Computed values

Calculations on Ti4CrC5 in R-3m (-1.5% biaxial strain in the (0001) plane) with MACE-MPA-0 (machine-learned potential) yield an average volume per atom of 9.5 Å3/atom. With HSE06@PBE, we obtain for YGe2SbTe5 in P3m1, no. 156 a computed lowest direct bandgap of 0.812 eV. With vdW-DF-cx, we obtain for SrTiNi2Bi2 in R3m, no. 160 an average volume per atom of 22.2 Å3/atom. With HSE06@PBE, we obtain for insoluble anhydrite (CaSO4) (+0.5% biaxial strain in the (100) plane) a computed band gap of 8.06 eV. Calculations on Y2AgCuCl8 in P-4, no. 81 with PBE yield a computed band gap of 2.82 eV. Calculations on antifluorite Rb2S (-1% biaxial strain in the (001) plane) with MACE-MPA-0 (machine-learned potential) yield a frequency of the lowest Γ-point optical mode (negative values denote imaginary frequencies) of 75.61 cm-1. In experiments on unstrained RbNiCl3 (P63/mmc), the volume is 24.74 Å³/atom (diffraction). With PBE, we obtain for hexagonal perovskite RbNiCl3 (-0.75% biaxial strain in the (0001) plane) an average volume per atom of 25.8 Å3/atom. With PBEsol, we obtain for Ba2YTaF12 in C222, no. 21 (-2% uniaxial strain along [010]) an a of 7.720 Å, a b lattice parameter of 11.16 Å, a lattice constant c of 5.678 Å, a density of 5.245 g/cc, an average nearest-neighbour interatomic distance of 2.133 Å and a d_min(Ba–first shell) of 2.608 Å. Calculations on GeSiO4 in Cc, no. 9 (-1.6% biaxial strain in the (001) plane) with PBE yield a computed lowest direct bandgap of 4.211 eV. In experiments on unstrained PbFCl (P4/nmm), the band gap is 5.2 eV (single crystal, reflection spectroscopy). With HSE06@PBE, we obtain for matlockite (PbFCl) in P4/nmm, no. 129 (+3% biaxial strain in the (001) plane, other dimensions held) a computed band gap of 4.41 eV. Calculations on BaSrHf2O6 in P4/mmm, no. 123 (+1% uniaxial strain along [010]) with SevenNet-0 (machine-learned potential) yield an average volume per atom of 14.6 Å3/atom. With rSCAN, we obtain for FeCoNi2B4 in Pmm2, no. 25 (+4.5% shear strain between [100] and [010]) a magnetic moment of 0.23 μB/atom.